First-principles data

With HSE06, we obtain for the (1 1 0) surface of Zn2IrY8 (C2/m) (14.5 Å film) a calculated band-gap energy of 0.00 eV.
With r2SCAN, we obtain for BaAu2Si (I41/amd) a calculated band-gap energy of 0.00 eV.
Calculations on the (10-10) surface of BaZn (P63/mmc) (12.0 Å film) with HISS yield a calculated band-gap energy of 0.00 eV.
With HSE06, we obtain for the (0001) surface of Al2Nb2Ti3 (R-3m) (6.7 Å film) a calculated band-gap energy of 0.00 eV.
With HSE06, we obtain for the (11-20) surface of Al5Ni2Rh2Ir (R3m) (8.3 Å film) a calculated band-gap energy of 0.00 eV.
Calculations on a (100) surface slab of In4Cu2Au (about 11 Å thick (on the ordered crystal's own axes), with Ag for the outermost In) with HSE06 yield a calculated band-gap energy of 0.00 eV.
Calculations on the (0 1 0) surface of VTi2N3 (P21/m) (4.4 Å film) with r2SCAN yield a calculated band-gap energy of 0.00 eV.
Calculations on the (11-20) surface of InAg3Mg2 (P-3m1) (7.0 Å film) with r2SCAN yield a calculated band-gap energy of 0.00 eV.
Calculations on the (100) surface of IrNi (I41/amd) (3.6 Å film) with TM yield a calculated band-gap energy of 0.00 eV.
With vdW-DF2, we obtain for a sheet of VTe2 (R3m) (2 layers) a calculated band-gap energy of 0.00 eV.
Calculations on a (100) film of Ti2RuSi2 (about 9 Å thick (on the ordered crystal's own axes), with Ta for the outermost Ti) with MS1 yield a calculated band-gap energy of 0.00 eV.
With r2SCAN+SOC, we obtain for AlIrTiMg (F-43m) a calculated band-gap energy of 1.04 eV.
Calculations on the (10-10) surface of InIrHf (P-62m) (15.5 Å film) with HSE06 yield a calculated band-gap energy of 0.00 eV.
With TM, we obtain for thortveitite-type Sc2Ge2O7 a calculated band-gap energy of 4.58 eV.
With HSE06, we obtain for the (11-20) surface of ZnAgHf (P-6m2) (4.5 Å film) a calculated band-gap energy of 0.00 eV.
Calculations on Sb2InS4Cl (P-1) with PBEsol yield a calculated band-gap energy of 1.14 eV. Experimentally, Sb2InS4Cl (C2/m) has a band gap of 1.8 eV (UV-vis diffuse reflectance).
Calculations on the (10-10) surface of AgRbF2 (R-3m) (5.9 Å film) with HSE03 yield a calculated band-gap energy of 2.76 eV.
With r2SCAN+SOC, we obtain for the (0 1 0) surface of Mo2C (Pnnm) (10.4 Å film) a calculated band-gap energy of 0.00 eV. When bulk Mo2C (hexagonal, L'3 type, P63/mmc) is measured, the band gap is 0 eV (a metal, no gap).
With HSE06+D3(BJ), we obtain for ScOBr (Pmmn) a calculated band-gap energy of 4.81 eV.
Calculations on the (1 1 0) surface of Cu2RuHf3 (P4/mmm) (9.1 Å film) with r2SCAN yield a calculated band-gap energy of 0.00 eV.
Calculations on Ag2SnSe3 (Imm2) with HLE17 yield a calculated band-gap energy of 0.00 eV. Experimentally, Ag2SnSe3 (phase not stated) has a band gap of 0.81 eV (293 K, photoelectric measurements).
With HSE06, we obtain for AlGa2In2P4Sb (Pm) a calculated band-gap energy of 0.19 eV.
Calculations on the (001) surface of K2TeSe3 (P21/c) (6.3 Å film) with PBEsol yield a calculated band-gap energy of 1.90 eV.
Calculations on the (1 1 0) surface of AlPtCoMn (F-43m) (4.2 Å film) with GAM yield a calculated band-gap energy of 0.00 eV.